Computed values

Within sX-LDA, MgCd2P2 [P-3m1] is found to have a calculated band gap of 0.54 eV.

ZnCdMg2Se4 [R3m] was studied in rVV10 (remark: doubtful: the gap is so narrow that the bands may be crossed or inverted), where its calculated band gap equals 0.10 eV.

Within vdW-DF3-opt2, AlInCuLiSe4 [I-4] is found to have a calculated band gap of 0.90 eV.

InAl2Y3N6 [C2/m] was studied in DFT (PBEsol), where its calculated band gap equals 1.01 eV.

Rb3NaAuICl2 [Pm] (+1.5% shear strain between [100] and [010]) was studied in TASK, where its calculated band gap equals 5.22 eV.

In experiments on unstrained Al (Fm-3m), the band gap is 0 eV (a metal, no gap). hcp Al (+1.6% uniaxial strain along [0001], other dimensions held) was studied in HISS, where its calculated band gap equals 0.00 eV.

In the lab, HfSiO4 (amorphous) shows a band gap of 6.0 eV. HfSiO4 [I41/amd] was studied in HSE06 hybrid DFT, where its calculated band gap equals 7.23 eV.

Measurements on TiAg2Cs2S4 (P42/mcm) find a band gap of 2.44 eV (optical absorption). Within DFT-LDA, TiAg2Cs2S4 [C222] is found to have a calculated band gap of 1.42 eV.

Within HSE06 hybrid DFT, RbCN [Pmmn] (on the lattice of KCN) is found to have a calculated band gap of 6.58 eV.

AuMgRbTe2 [Cmme] was studied in GW (G0W0@PBE), where its calculated band gap equals 2.94 eV.

AgHfSc2 [P4/mmm] was studied in r2SCAN meta-GGA, where its calculated band gap equals 0.00 eV.

GaInBP3 [Imm2] was studied in HSEsol, where its calculated band gap equals 1.14 eV.

Within HSE06 hybrid DFT, GeSi3 [Pmm2] is found to have a calculated band gap of 0.84 eV.

Within HSE12s, Al2Ga2InAs5 [I-4m2] is found to have a calculated band gap of 1.57 eV.

Within MS0, TiMgF6 [Fm-3m] is found to have a calculated band gap of 5.23 eV.

Within HSE06 hybrid DFT, WMoTe4 [R3m] is found to have a calculated band gap of 1.29 eV.